silver copper vanadium oxide AgCu₂VO₄ in C2/c, monoclinic, (101̄) slab by r2SCAN meta-GGA => surface energy per unit area 0.40 J/m2
rubidium calcium arsenide RbCaAs in P4/nmm, tetragonal, (001) slab by r2SCAN+rVV10 => ionisation potential from a semi-local functional 2.49 eV, semilocal electron affinity χ = E_vac − EC 0.43 eV
Bi₈In₃IrTa₃SbO₂₈ in P1, triclinic by HSE06 hybrid DFT => theoretical bandgap 2.47 eV
ZnGa₂GeN₄ in P4̄2m, tetragonal by r2SCAN meta-GGA => net spin moment 0.00 μB per atom
Ag₁₅Hg(AsO₄)(SO₄)₃Te₄ in R3, rhombohedral by r2SCAN meta-GGA => mean atomic volume 16.8 Å^3/atom
epsilon-Bi₂O₃ in Pccn, orthorhombic by r2SCAN+rVV10 => mean atomic volume 17.3 Å^3/atom; vs expt.: volume = 17.62 Å³/atom (293 K, diffraction)
Li₄Pr₂BeSiO₈ in P4̄2m, tetragonal by r2SCAN meta-GGA => mean atomic volume 10.4 Å^3/atom
AgCd2AlS4 in Pmn21 by HSE06 hybrid DFT => theoretical lowest direct bandgap 2.65 eV, theoretical fundamental gap including spin–orbit effects 2.64 eV
Al2O3 in R-3 by r2SCAN meta-GGA => ρ 3.86 g/cm3, signed distance to the hull of all other phases (positive above) 86 meV per atom, crystal binding energy relative to isolated atoms 6.36 eV atom⁻¹; vs expt.: Al2O3 (phase not stated): density = 3.9 g/cm³ (alumina), cohesive energy = 3060 kJ/mol (enthalpy of atomization)
palladium zirconium tungsten oxide PdZr₇W₁₆O₆₄ in R3, rhombohedral by r2SCAN meta-GGA => net spin moment 0.00 μB per atom
Zr3NbAl2 in P-3m1 by r2SCAN meta-GGA => theoretical bandgap 0.00 eV
KSc2NbS4 in P2/c by r2SCAN meta-GGA => ρ 3.58 g/cm3, signed distance to the hull of all other phases (positive above) 161 meV per atom, crystal binding energy relative to isolated atoms 5.10 eV atom⁻¹, total density of states (TDOS) at EF 0.54 per eV per atom
Ca₉Ge₂S₈ in Cm, monoclinic by HSE06 hybrid DFT => theoretical bandgap 0.99 eV
CaFe2O4-type BaGd₂O₄, U: 5, valence: 3 by r2SCAN+U, with Gd³⁺ and U = 5 eV => top of the occupied 4f states (r2SCAN+U) -4.7 eV, bottom of the unoccupied 4f states (r2SCAN+U) 7.0 eV
Ni6IrAl6Si2 in R-3m by r2SCAN meta-GGA => mean atomic volume 12.4 Å^3/atom
vanadium iron antimonide V₁₇Fe₃Sb₁₆ in P2, monoclinic, (100) slab, slab: large by learned potential, on a structure that it relaxed and DFT didn't => E_ads(H) from an ML potential on its own relaxed geometry without DFT relaxation 0.08 eV, E_ads(S) from an ML potential on its own relaxed geometry without DFT relaxation -1.52 eV, adsorption energy of H relative to that of S from a machine-learned potential, on a structure relaxed with that potential rather than DFT 1.60 eV
YBO₃ in R3̄c, rhombohedral by r2SCAN meta-GGA => K0 147 GPa; vs expt.: YBO3 (monoclinic pseudo-vaterite, C2/c): bulk modulus = 164 GPa (high-pressure powder XRD)
B8SbAs5P2 in Pm by r2SCAN meta-GGA => theoretical bandgap 1.19 eV
HgAl2O4 in Fd-3m by HSEsol => mean atomic volume 10.5 Å^3/atom
lanthanum copper aluminum oxide La₄CuAl₃O₁₂ in R3̄c, rhombohedral by r2SCAN meta-GGA => mean atomic volume 11.1 Å^3/atom
Cs2HfTe3 in Cmcm by r2SCAN+rVV10 => ρ 5.23 g/cm3, signed distance to the hull of all other phases (positive above) -17 meV per atom, crystal binding energy relative to isolated atoms 3.85 eV atom⁻¹
manganese niobium oxide MnNb₂O₃ in P4/mmm, tetragonal by GGA-PBEsol => net spin moment 0.00 μB per atom
Zr2TeI2 in R-3m by optB86b-vdW => enthalpy of formation -0.81 eV atom⁻¹
ZnGa2SnN4 in Pmn21, (110) surface by the study of adsorption in HSE06 (starting from r2SCAN+rVV10's structures) => ΔE_O* (HSE06) 2.55 eV, ΔE_S* (HSE06) 0.23 eV, oxygen adsorption energy minus sulfur adsorption energy with the HSE06 hybrid functional 2.32 eV
Cd₁₆Ge₁₅As₃₂Te in P4̄, tetragonal by HSEsol => theoretical bandgap 0.00 eV
lanthanum titanium oxide La₂TiO₅ in C2/c, monoclinic by HSE06 hybrid DFT => theoretical bandgap 5.81 eV
strontium lead telluride SrPbTe₂ in I4₁/amd, tetragonal by r2SCAN+rVV10 => rigidity modulus 23 GPa, Young's modulus E 57 GPa
Cu₂AlBSe₄ in I4̄, tetragonal by HSE06 hybrid DFT => theoretical bandgap 2.65 eV
NiAl₂GeO₆ in R3, rhombohedral by r2SCAN+U (remark: the magnetic order is undecided) => magnetic energy difference ΔE = E_other − EFM (lowest-energy other order) 0.0 meV per magnetic atom
InNbO4 in P2/c by r2SCAN meta-GGA => ρ 6.22 g/cm3, signed distance to the hull of all other phases (positive above) -54 meV per atom, crystal binding energy relative to isolated atoms 5.85 eV atom⁻¹
calcium iron aluminum silicide CaFe₂Al₈Si₂ in Cmcm, orthorhombic, (001) slab, without spin polarization by r2SCAN meta-GGA => surface energy per unit area 1.22 J/m2
BaIn2GeN4 in I-42m by r2SCAN+rVV10 => ρ 6.75 g/cm3, signed distance to the hull of all other phases (positive above) 118 meV per atom, crystal binding energy relative to isolated atoms 4.18 eV atom⁻¹